First-principles data

crystal, symmetry, system, functional, remark, result, experiment
TiS2, P42/mnm, at 2 GPa, PBEsol, -, average DOS within approximately ±0.2 eV of the Fermi level 0.142 states/eV per atom, -
WFe3Si2, P4/mmm, -, r²SCAN, -, lowest zone-center optical phonon frequency (negative if imaginary) 130.8 cm⁻¹, -
tetragonal CuPt2Si, P4/mmm, -, HSE06, doubtful: it includes the strain energy of another functional's geometry, E_form -0.48 eV atom⁻¹, -
tetragonal Cu2InPd2Sn, I4mm, -, vdW-DF-cx, doubtful: it includes the strain energy of another functional's geometry, E_form -0.22 eV atom⁻¹, -
tetragonal CaGe2MnNi, I-4m2, -, PBEsol, -, atomic volume 16.4 A^3/atom, -
Ti4TaV3Mn2, Amm2, +3% uniaxial strain along [100], HSE03+SOC, -, theoretical band gap Eg 0.00 eV, -
tetragonal Mn2B (dimanganese boride), I4/mcm, biaxially strained by -1% in the (100) plane, MACE-MPA-0 (machine-learned potential), -, atomic volume 8.7 A^3/atom, unstrained Mn2B (I4/mcm): volume 9.29 Å³/atom (diffraction)
orthorhombic CuIrMoW, F222, -, TM, doubtful: it includes the strain energy of another functional's geometry, ΔH_mix relative to W2IrCu (I4/mmm) and Mo2IrCu (I4/mmm) -4.790 meV per atom, -
orthorhombic Al5Ir, Pmmm, -, rev-vdW-DF2, -, average DOS within approximately ±0.2 eV of the Fermi level 0.365 states/eV per atom, -
Na2TlPO4, I-42m, -, SevenNet-l3i5+D3(BJ) (machine-learned potential), -, elastic stiffness c44 14.03 GPa; VRH Poisson's ratio 0.352; polycrystalline longitudinal sound velocity 3.967 km s⁻¹; aggregate shear-wave velocity VS 1.894 km s⁻¹; Debye temperature from elastic wave velocities 259.0 K, -
rhombohedral GaIn3P2Sb2, R3m, -, r²SCAN, -, E_form -0.28 eV atom⁻¹, -
rhombohedral InN7Sc6, R-3, -, optB86b-vdW, -, theoretical band gap Eg 0.68 eV, -
hexagonal BaTe (barium telluride), P63/mmc, -, PET-OMAD-S (machine-learned potential), -, elastic stiffness c44 20.09 GPa; VRH Poisson's ratio 0.264; polycrystalline longitudinal sound velocity 3.048 km s⁻¹; aggregate shear-wave velocity VS 1.726 km s⁻¹; Debye temperature from elastic wave velocities 164.7 K, -
monoclinic BiCd3ClI2, Pm, -, HSE06, -, atomic volume 40.8 A^3/atom, -
tetragonal In2N4ScY, I4/mmm, 4 GPa, r²SCAN, without LO-TO splitting, highest Γ-point phonon frequency 514 cm⁻¹, -
Sr2AuO2Br, R-3m, -, HSE06, -, "theoretical direct gap Eg,dir 3.850 eV", -